Simulation summary

* Ag2ZnSnTe4 (I-4): HSE06 calculated E_gap 0.90 eV
* cubic intermetallic LiRhGa2 (Fm-3m): HSE06 calculated E_gap 0.00 eV [experiment: band gap 0 eV (a metal, no gap)]
* CaPb2WO6 (C2/m): QSGW calculated E_gap 3.80 eV
* hexagonal intermetallic BaCa (P6_3/mmc), in the unit cell of BaSr: HSE06 calculated E_gap 0.00 eV
* trigonal tin cadmium telluride (SnCdTe2) (P3m1), +1.5% (0001) biaxial strain: HSEsol calculated E_gap 0.34 eV
* tetragonal intermetallic MnRh2Al3 (P4/mmm): revTPSS calculated E_gap 0.00 eV
* zincblende GaN (F-43m), +3% biaxial strain in (110), no Poisson relaxation: PBEsol+D3(BJ) calculated E_gap 1.10 eV [experiment: unstrained GaN (zincblende, F-43m): band gap 3.3 eV (0 K, direct)]
* tetragonal bismuth scandium indium oxide (Bi2ScInO) (P4/mmm): HSE06 calculated E_gap 0.00 eV